DFT results

TiCo3 in I4/mmm by GGA-PBEsol -> formation energy -0.25 eV per atom
Ga4Se4TeS in Pmm2, 2/2 SL by r²SCAN -> formation energy -0.66 eV per atom
Li2Lu2Pd2SiGe in P3m1, 3/3 SL by GGA-PBEsol (remark: doubtful) -> static dielectric constant 26.0
AgSbSe in Pnma by PET-OMat-S (machine-learned potential) -> bulk modulus 36 GPa
Ti2Co3Ir3 in R-3m, 1/1 SL by HSE (remark: doubtful: a missing or small moment may come from starting with too little spin, or none) -> formation energy -0.28 eV per atom
Y2Co3RuGe4 in P-4m2 by AM05 -> density of states within about 0.4 eV of the Fermi level 0.645 states/eV per atom, spin polarisation near the Fermi level 7.74 %, largest spin moment on one atom 0.334 μB
Ca2HfTiSb4 in P2/m, 1/1 SL by r²SCAN -> density 6.044 g/cm³, mean distance to the nearest neighbour 2.936 Å, lattice constant a 7.213 Å, lattice constant b 4.153 Å, lattice constant c 7.661 Å, β of the conventional cell 108.2 °
CrRu2ZnGa in Pmmn, 2 + 2 superlattice by r²SCAN -> net magnetic moment 0.27 μB per atom
Ti2Mn in I4/mmm by GGA-PBEsol -> formation energy -0.19 eV per atom
RhIn2 in P4/mmm by LDA (remark: doubtful: it includes the strain energy of another functional's geometry) -> formation energy -0.33 eV per atom
InGaAsSb in P222_1 by PBEsol+D3 (remark: doubtful: it includes the strain energy of another functional's geometry) -> formation energy -0.14 eV per atom
RuB in P-6m2 by MACE-MPA-0 (machine-learned potential) -> volume 10.2 Å³ per atom
Ba8PbGeP2 in P4/mmm, 1/1 SL by r²SCAN -> density 4.746 g/cm³, mean distance to the nearest neighbour 3.404 Å, lattice constant a 5.632 Å, lattice constant c 15.89 Å, mean distance from Ge to its 8 nearest neighbours 3.451 Å, mean distance from Pb to its 8 nearest neighbours 3.567 Å
IrPtAl2 in R-3m, 4 + 4 superlattice by LDA (remark: doubtful: it includes the strain energy of another functional's geometry) -> formation energy -0.95 eV per atom
K2ScInO4 in P-3m1, 1/1 SL by RPA@r²SCAN -> formation energy -2.45 eV per atom
La2Co2Si3Ge3 in Pmn2_1, 2/2 SL by r²SCAN -> mean distance from Ge to its nearest neighbour 2.333 Å
NbCo2Ga in Fm-3m by SCAN -> net magnetic moment 0.50 μB per atom [experiment: saturation moment per atom = 0.4525 μB (5 K, SQUID magnetometry)]
Co2ZrSiGe in Cmme, 2/2 SL by r²SCAN -> formation energy -0.60 eV per atom
Ti3Nb3Si2 in P21/m, 2 + 2 superlattice by GGA-PBEsol -> volume 15.8 Å³ per atom
Mo2RhCo in Pmmn by SevenNet-0 (machine-learned potential) -> formation energy -0.12 eV per atom
Yb2PdPtSb2 in P-4m2, 1/1 SL by LAK -> formation energy -1.02 eV per atom
CaMnSbH in P4/nmm by LDA (remark: not the ground state) -> net magnetic moment 0.49 μB per atom
Al2S2Te in I4_1md by HSE -> density 3.178 g/cm³, lattice constant a 7.101 Å, mean distance from Al to its 4 nearest neighbours 2.364 Å
Ti2Ta2C3 in C2/m by r²SCAN -> density 9.786 g/cm³, mean distance to the nearest neighbour 2.131 Å, lattice constant a 10.19 Å, lattice constant b 3.116 Å, lattice constant c 5.358 Å, β of the conventional cell 99.87 °
iron dichloride, 2D sheet, bilayer, one layer rotated by 180°, Cl directly above Cl by HSEsol (remark: doubtful: the run may have ended in a false, metastable or unconverged electronic or spin state) -> computed band gap 0.00 eV
Rb2Al2BiAsH2 in Pc, 2/2 SL by r²SCAN -> formation energy -0.46 eV per atom
PbTiS3 in Pm-3m by HSE -> formation energy -0.86 eV per atom
InGaAl2Sb4 in P222 by OFR2 (remark: doubtful: it includes the strain energy of another functional's geometry) -> formation energy 0.03 eV per atom
Hf3Zr3GeBi2 in P-6, 1/1 SL by GGA-PBEsol -> density of states within about 0.4 eV of the Fermi level 0.768 states/eV per atom
indium(II) selenide in Pnnm by HSE (remark: doubtful: it includes the strain energy of another functional's geometry) -> formation energy -0.59 eV per atom [experiment: InSe (phase not stated): formation enthalpy = -118 kJ/mol (298.15 K)]
AgAlGaS3Br in Pm, 2/2 SL by HSE -> mean electron effective mass 0.28 electron masses
Ba4CuAuAs2 in P4/mmm, 1/1 SL by HSE -> volume 31.6 Å³ per atom